Computed values

compound & space group & case & experiment & functional & remark & result \\
\hline
Cu3Al5 & P-6m2 & - & - & WC & - & density of states within about 0.2 eV of the Fermi level 0.269 states/eV per atom \\
Sn3Ge3C4 & R3m & - & - & DFT-HSE06 & - & density of states within about 0.2 eV of the Fermi level 0.226 states/eV per atom \\
HfZrSn2O8 & Immm & - & - & evGW0@r2SCAN & - & calculated band gap 4.35 eV \\
ScIn2AlN4 & Amm2 & at 8 GPa & - & DFT-r2SCAN & - & lowest optical phonon at the zone centre (negative if imaginary) 81.59 cm⁻¹; mean lattice thermal conductivity at 300 K 57.41 W/(m K); mean lattice thermal conductivity at 300 K with a single isotope of each element 57.79 W/(m K) \\
CuHg2GaTeS3 & P1 & - & - & GAM & - & energy of mixing from CuHg2GaTe4 and CuHg2GaS4 in the I-4 structure 21.52 meV/atom \\
ZrRuS & F-43m & - & - & PET-OMat-S (machine-learned potential) & - & longitudinal speed of sound in a polycrystal 5.572 km/s; transverse speed of sound in a polycrystal 3.006 km/s; elastic Debye temperature 383.7 K \\
Al2Ga3P3Se3 & Pm & - & - & rSCAN & - & energy of formation -0.72 eV/atom \\
RbCdP & P6_3/mmc & - & - & DFT-PBEsol & doubtful: the gap is so narrow that the bands may be inverted & hole mass (harmonic mean over directions) 0.064 m_e \\
GeSe & R-3m & +3.6% shear strain between [1-100] and [11-20] & - & r2SCAN+rVV10 & - & energy relative to the unstrained cell 4.231 meV/atom; shear stress 1.587 GPa \\
Sn3PtS6Se2 & P3m1 & -2.4% uniaxial strain along [11-20] & - & r2SCAN+D3(BJ) & - & energy relative to the unstrained cell 5.486 meV/atom; uniaxial stress, positive in tension -3.243 GPa \\
Li2CrOBr5 & Cm & - & - & DFT-r2SCAN & - & largest spin moment on one atom 0.935 μB \\
WP2 & Cmc21 & -2% biaxial strain in the (001) plane & unstrained WP2 (Cmc21): band gap = 0 eV (a metal, no gap) & DFT-HSE06 & - & calculated band gap 0.00 eV \\